First-principles data

Task: estimate the DFT-PBE result for Ta substituting for Hf in HfGeO4 in Pmn21 (1 in 4) (remark: doubtful: it includes the strain energy of another functional's geometry).
Answer: ΔE_sub 2.3 eV

Experimentally, PbS (Fm-3m) has an ionisation energy of 5 eV (photoemission threshold).
Q: What does DFT (LDA) give for the (110) surface of galena (PbS) in Fm-3m (8.5 Å thin film)?
A: The ionization energy is 4.8 eV.

Experiment gives GeS (Pnma) a band gap of 1.6 eV (nanostructure, 60 layers, absorption edge).
Q: What does DFT (LDA) give for a 2D sheet of orthorhombic GeS (thickness of 2 layers)?
A: The calculated VBM–CBM gap is 1.4 eV.

Q: What does PW91 give for As2 Ir2 La1 in P4/nmm?
A: The electronic DOS in a window of about ±0.2 eV centered on the Fermi energy is 0.575 states/eV per atom.

Q: What does DFT-PBE give for a (110)-oriented Fe1 Ru1 surface in Pm-3m (10.5 Å thin film)?
A: The work function Φ is 4.8 eV.

Task: estimate the DFT-PBEsol result for the (110) surface of B2 NiAl in Pm-3m (6.1 Å film).
Answer: electronic DOS in a window of about ±0.2 eV centered on the Fermi energy 0.532 states/eV per atom

Q: What does MACE-MPA-0+D3(BJ) (machine-learned potential) give for a sheet of SnPtS4 in P2/m (2 layers)?
A: The cleaving energy is 0.5 J m-2.

Task: estimate the PBE+rVV10L result for a (11-20)-oriented lonsdaleite Ge surface (H-passivated thin film, t = 8.0 Å).
Answer: CBM depth below vacuum 3.3 eV

Task: estimate the rev-vdW-DF2 result for Ge1 Si6 Sn1 in P-42m.
Answer: calculated energy gap between occupied and unoccupied states 0.172 eV

Q: What does DFT-r2SCAN give for the point defect v_{Si}^0 (site 2 of 2) in Ge1 O8 Si3 in Cmmm (24-atom simulation cell, with respect to the elemental phases)?
A: The E_form is 15.0 eV.

Q: What does DFT (LDA) give for a (110)-oriented Ge1 Sn1 Te2 surface in P4/mmm (9.1 Å thin film) (remark: doubtful)?
A: The work function Φ is 4.2 eV.

Q: What does DFT-PBE give for a (001) thin film of Ge1 Mg1 Mn1 (thickness ~13 Å, Cd replacing the outermost Mg atoms)?
A: The calculated VBM–CBM gap is 0.0 eV.

Q: What does PET-MAD-S 1.6 (machine-learned potential) give for the point defect v_{In}^0 in In1 Li4 Na2 Sb1 in R-3m (32-atom simulation cell, with respect to the elemental phases)?
A: The E_form is 1.3 eV.

Q: What does PET-OMat-S (machine-learned potential) give for Ta2VC3 in Immm?
A: The mean atomic volume is 11 Å3/atom.

Q: What does rev-vdW-DF2 give for the point defect H_{i}^0 in Nb1 Te4 W1 in P-6m2 (24-atom simulation cell)?
A: The largest displacement magnitude among host-lattice atoms is 0.110 angstrom.

Task: estimate the PBE+D3(BJ) result for In1 Sb3 Se2 Te4 in Pm.
Answer: average spacing between adjacent layers 9.652 angstrom

Q: What does optB88-vdW give for the (010) surface of Zr3CN2 in Immm (6.9 Å film) (remark: doubtful: it includes the strain energy of another functional's geometry)?
A: The surface energy σ is 1.8 J m-2.

In the lab, GaSe (phase not stated) shows an electron affinity of 3.35 eV.
Q: What does vdW-DF give for a 2D sheet of γ-GaSe (thickness of 3 layers) (remark: doubtful)?
A: The CBM depth below vacuum is 4.1 eV.

Q: What does optB88-vdW give for Ge1 Si5 W3 in Fmm2?
A: The electronic DOS in a window of about ±0.4 eV centered on the Fermi energy is 0.142 states/eV per atom.

When bulk LiInSe2 (Pna21) is measured, the band gap is 2.8 eV (295 K, optical absorption).
Q: What does HSE06@PBE give for a (110)-oriented chalcopyrite LiInSe2 surface (4.2 Å thin film)?
A: The calculated VBM–CBM gap is 3.1 eV.

Q: What does LDA+SOC give for Pt1 S1 Se3 Sn1 in P3m1?
A: The electronic DOS in a window of about ±0.4 eV centered on the Fermi energy is 0.241 states/eV per atom.

Task: estimate the DFT-r2SCAN result for the point defect v_{Se}^0 in rhombohedral GeSe (32-atom host supercell, Ge-rich regime) (remark: doubtful: it includes the strain energy of another functional's geometry).
Answer: E_form 1.6 eV

Task: estimate the DFT-PBEsol result for Al2 Hf1 Mo1 O8 in Cm.
Answer: mean atomic volume 12 Å3/atom

Task: estimate the DFT-PBE result for the point defect v_{Zn}^0 (next to 2 S and 2 Te) in Cd2 S1 Se1 Te1 Zn1 in Pmm2 (24-atom simulation cell) (remark: doubtful: the moment doesn't fit the electron count, so bands are partly filled on this k-mesh).
Answer: total spin moment per cell 0.666 μ_B and largest single-site spin moment (m_max) 0.060 μ_B

Q: What does DFT-PBEsol give for a neutral In-on-Y antisite (site 4 of 4) in Y4InAlN6 in P3m1 (36-atom cell, from the pure elements)?
A: The E_form is 3.9 eV.

Task: estimate the DFT-r2SCAN result for a (111)-oriented Cu3Au-type PtCu3 surface (6.5 Å thin film) (remark: doubtful).
Answer: electronic DOS in a window of about ±0.2 eV centered on the Fermi energy 0.390 states/eV per atom

Task: estimate the PET-MAD-S 1.6 (machine-learned potential) result for the (110) surface of rutile GeO2 in P42/mnm (15.6 Å film).
Answer: surface energy σ 1.2 J m-2

Q: What does DFT-r2SCAN give for a (110)-oriented Ge2 Si1 Sn1 surface in I-42d (H-passivated thin film, t = 6.3 Å)?
A: The calculated VBM–CBM gap is 1.6 eV.

Q: What does BLYP give for the (11-20) surface of In2AsP in P3m1 (4.2 Å film) (remark: doubtful: it includes the strain energy of another functional's geometry)?
A: The surface energy σ is 0.3 J m-2.

Task: estimate the DFT-PBEsol result for the (11-20) surface of InAlNSb in P3m1 (9.7 Å film).
Answer: electronic DOS in a window of about ±0.2 eV centered on the Fermi energy 0.121 states/eV per atom

Q: What does WC give for a (001)-oriented K1 Na1 Se1 surface in Pnma (8.8 Å thin film)?
A: The calculated lowest direct bandgap is 1.819 eV.

Task: estimate the DFT (LDA) result for the (111) surface of YB6 in Pm-3m (4.7 Å film).
Answer: surface energy σ 1.9 J m-2